DFT (PBEsol) predicts that NiAs-type ScTe (P63/mmc) (-1.2% uniaxial strain along [0001]) (remark: without LO-TO splitting) has a highest optical phonon frequency at Γ of 229 1/cm.
MACE-MPA-0 (machine-learned potential) predicts that TiNbCAs (P4/mmm) (remark: without LO-TO splitting) has a highest optical phonon frequency at Γ of 359 1/cm.
PET-OMAD-S (machine-learned potential) predicts that Si2GeSn (Pmm2) (remark: without LO-TO splitting) has a highest optical phonon frequency at Γ of 448 1/cm.
DFT (PBEsol) gives rhombohedral AlLaO₃ (R3̄c, No. 167) (remark: without LO-TO splitting) a highest optical phonon frequency at Γ of 755 1/cm.
DFT (PBE) gives B2 RhAl (Pm-3m) (remark: without LO-TO splitting) a highest optical phonon frequency at Γ of 275 1/cm.
SevenNet-0 (machine-learned potential) predicts that CHfOTi (P4/mmm, No. 123) (remark: without LO-TO splitting) has a highest optical phonon frequency at Γ of 490 1/cm.
DFT (PBEsol) gives Au₂SnY (Fm3̄m, No. 225) (remark: without LO-TO splitting) a highest optical phonon frequency at Γ of 146 1/cm.
DFT (PBEsol) predicts that Cu2O (Pn-3m) (at 16 GPa) (remark: without LO-TO splitting) has a highest optical phonon frequency at Γ of 766 1/cm. In the lab, Cu2O (Pn-3m) at ambient pressure shows a highest zone-centre phonon of 79 meV (Γ4- (Γ15-) mode).
PBEsol+D3(BJ) gives NaCl-type BrNa (at 0.5 GPa) (remark: without LO-TO splitting) a highest optical phonon frequency at Γ of 165 1/cm. When BrNa (Fm-3m) is measured, the highest zone-centre phonon is 135 cm⁻¹ (film, far-infrared transmission).
DFT (LDA) gives alpha-Ti (P63/mmc) (at 5 GPa) (remark: without LO-TO splitting) a highest optical phonon frequency at Γ of 238 1/cm.
DFT (PBEsol) predicts that In3AlN4 (R-3m) (remark: without LO-TO splitting) has a highest optical phonon frequency at Γ of 605 1/cm.
DFT (r2SCAN) gives B2 CuZn (remark: without LO-TO splitting) a highest optical phonon frequency at Γ of 208 1/cm.
DFT (PBE) gives D022 TiAl3 (I4/mmm) (-0.75% biaxial strain in the (001) plane) (remark: without LO-TO splitting) a highest optical phonon frequency at Γ of 354 1/cm.
DFT (PBEsol) predicts that cubic perovskite BaF₃Li (remark: without LO-TO splitting) has a highest optical phonon frequency at Γ of 397 1/cm.
PET-OMAD-S (machine-learned potential) predicts that HgMg₂S₃ (P3m1, No. 156) (remark: without LO-TO splitting) has a highest optical phonon frequency at Γ of 360 1/cm.
DFT (PBEsol) gives Cl₃CsZn (Pm3̄m, No. 221) (remark: without LO-TO splitting) a highest optical phonon frequency at Γ of 198 1/cm.
PET-OMat-S (machine-learned potential) gives B2NP (P3m1) (remark: without LO-TO splitting) a highest optical phonon frequency at Γ of 959 1/cm.
DFT (PBEsol) predicts that AgGaTe₂ (I4̄2d, No. 122) (remark: without LO-TO splitting) has a highest optical phonon frequency at Γ of 200 1/cm.
MACE-MPA-0 (machine-learned potential) gives ordered Ta₀.₅Nb₀.₅ (Pm3̄m, No. 221) (remark: without LO-TO splitting) a highest optical phonon frequency at Γ of 182 1/cm.
PET-OMat-S (machine-learned potential) gives CTaV (P3m1, No. 156) (remark: without LO-TO splitting) a highest optical phonon frequency at Γ of 628 1/cm.
MACE-MPA-0 (machine-learned potential) predicts that B1 LaTe (-4.5% biaxial strain in the (111) plane) (remark: without LO-TO splitting) has a highest optical phonon frequency at Γ of 147 1/cm.
PET-MAD-S 1.6 (machine-learned potential) gives AuCuInSn (P3m1, No. 156) (remark: without LO-TO splitting) a highest optical phonon frequency at Γ of 200 1/cm.
DFT (PBEsol) gives C₂GeTa (R3m, No. 160) (remark: without LO-TO splitting) a highest optical phonon frequency at Γ of 630 1/cm.
DFT (PBEsol) gives TiMo (Cmme) (remark: without LO-TO splitting) a highest optical phonon frequency at Γ of 233 1/cm.
DFT (r2SCAN) gives N₂TaV (P6̄m2, No. 187) (remark: without LO-TO splitting) a highest optical phonon frequency at Γ of 654 1/cm.
DFT (PBEsol) gives PtRb₂Si₂ (P3̄m1, No. 164) (remark: without LO-TO splitting) a highest optical phonon frequency at Γ of 662 1/cm.
DFT (PBEsol) gives rock-salt FLi (at 15 GPa) (remark: without LO-TO splitting) a highest optical phonon frequency at Γ of 444 1/cm. When FLi (Fm-3m) at ambient pressure is measured, the highest zone-centre phonon is 305.2 cm⁻¹.
DFT (LDA) predicts that half-Heusler AlLiSi (-1% biaxial strain in the (110) plane) (remark: without LO-TO splitting) has a highest optical phonon frequency at Γ of 398 1/cm.
DFT (PBEsol) predicts that B2 LaMg (remark: without LO-TO splitting) has a highest optical phonon frequency at Γ of 204 1/cm.
DFT (PBEsol) predicts that hcp Mg (P63/mmc) (+4.5% biaxial strain in the (10-10) plane) (remark: doubtful; without LO-TO splitting) has a highest optical phonon frequency at Γ of 214 1/cm. In experiments on unstrained Mg (hcp, P63/mmc), the highest zone-centre phonon is 7.23 THz (290 K, Γ3+ mode, from force-constant fit to measured phonon data).
DFT (PBEsol) gives Al₂As₃Ga (Imm2, No. 44) (remark: without LO-TO splitting) a highest optical phonon frequency at Γ of 356 1/cm.
DFT (PBEsol) predicts that cubic diamond (C) (remark: without LO-TO splitting) has a highest optical phonon frequency at Γ of 1306 1/cm. When it is measured, the highest zone-centre phonon is 1332 cm⁻¹ (diamond, single crystal, Raman).